DFT results

| Crystal | Symmetry | System | Theory | Remark | Result | lab value |
|---|---|---|---|---|---|---|
| magnesite (magnesium carbonate) | - | - | PBE+D3(BJ) | doubtful: it includes the strain energy of another functional's geometry | formation energy -2.0 eV per atom | formation enthalpy -1095.8 kJ/mol (magnesite, 298.15 K) |
| tetragonal AlCuTi2 | P4/mmm, no. 123 | - | PET-OMat-S (machine-learned potential) | - | elastic constant C44 83.19 GPa; Poisson's ratio (Hill average) 0.316; longitudinal speed of sound in a polycrystal 5.956 km/s; transverse speed of sound in a polycrystal 3.091 km/s; elastic Debye temperature 415.2 K | - |
| rutile tin dioxide | P4_2/mnm, no. 136 | - | optB86b-vdW | - | volume 12 Å³ per atom | volume 11.92 Å³/atom (diffraction) |
| alpha-titanium | P6_3/mmc, no. 194 | under an applied pressure of 12 GPa | DFT (PBEsol) | - | change in volume -8.281 % | - |